DFT results

- Ta3Mo3Pt2 (R32, no. 155): PET-MAD-S 1.6 (machine-learned potential) bulk modulus 197 GPa
- Cr3Si-type Nb3Sb, +2.4% equibiaxial strain in (110): r2SCAN meta-GGA volume 18.9 Å³/atom [measured: unstrained Nb3Sb (Pm-3n): volume = 18.19 Å³/atom (diffraction)]
- LaMoN3 (Cmcm, no. 63): mBEEF formation energy -1.03 eV/atom
- Sc2NiZn (Fm-3m): PET-OMat-S (machine-learned potential) bulk modulus 86 GPa
- In2SnSi3O11 (P1): SevenNet-l3i5+D3(BJ) (machine-learned potential) volume 14.4 Å³/atom
- CaF2-type iron disilicide, +0.5% equibiaxial strain in (111): HSE06 hybrid DFT lowest optical phonon at the zone centre (negative if imaginary) 274.9 cm⁻¹
- TaNi2Al (Fm-3m), +1% biaxial strain in the (001) plane, other dimensions held: r2SCAN meta-GGA density of states within about 0.2 eV of the Fermi level 0.560 states/eV per atom, mean Fermi velocity 3.811 10⁵ m/s, energy relative to the unstrained cell 3.519 meV/atom, mean in-plane stress, positive in tension 4.199 GPa
- rhombohedral aluminum carbide, -1.5% uniaxial strain parallel to [1-100]: r2SCAN meta-GGA volume 11.3 Å³/atom [measured: unstrained Al4C3 (R-3m): volume = 11.42 Å³/atom (diffraction)]
- BeZnS2 (P-4m2, no. 115), +1.5% equibiaxial strain in (001): DFT (PBEsol) volume 16.8 Å³/atom
- BaAgSi (P6_3/mmc, no. 194): BLYP lowest optical phonon at the zone centre (negative if imaginary) 55.11 cm⁻¹
- Ge5Si2C (Cmm2, no. 35), at 12 GPa: PET-OMat-S (machine-learned potential) lowest optical phonon at the zone centre (negative if imaginary) 75.64 cm⁻¹
- Ti2Ag (I4/mmm, no. 139), +2% uniaxial strain parallel to [100]: EAM (force field) volume 18.0 Å³/atom
- HfZr2N3 (P-6m2): PET-MAD-S 1.6 (machine-learned potential) bulk modulus 232 GPa
- Mg2Zn3CdSe4Te2 (P1, no. 1): r2SCAN meta-GGA bulk modulus 52 GPa
- TaIrCu4 (F-43m, no. 216): HSE06 hybrid DFT calculated band gap 0.00 eV
- yttrium trialuminide (R-3m, no. 166): rSCAN density of states within about 0.4 eV of the Fermi level 0.297 states/eV per atom
- Ra3CaO4 (Cmmm, no. 65): HISS+SOC (remark: without LO-TO splitting) highest zone-center phonon 448 cm-1
- W2MoPt (P4/mmm): r2SCAN meta-GGA resistivity at 300 K 15.3 μΩ cm
- Ba2AlO3Br (P4/nmm, no. 129): MACE-MPA-0+D3(BJ) (machine-learned potential) formation energy -2.87 eV/atom
- V4WCr (P4/mmm, no. 123): MS1 volume 13.3 Å³/atom
- TaRuNi4 (F-43m, no. 216): PBEsol+DMFT calculated band gap 0.00 eV
- Cu2HgBr3I (P1, no. 1): r2SCAN meta-GGA hole mass (harmonic mean over directions) 0.930 m_e
- LaYCo (Immm, no. 71), uniaxially strained by +1.6% along [100], zero transverse strain: r2SCAN meta-GGA mean distance to the nearest neighbour 2.693 Å, shortest distance from La to its first shell of neighbours 2.634 Å, longest distance from La to its first shell of neighbours 2.634 Å
- BaPdSnSi2 (I4mm, no. 107): SevenNet-l3i5 (machine-learned potential) formation energy -0.50 eV/atom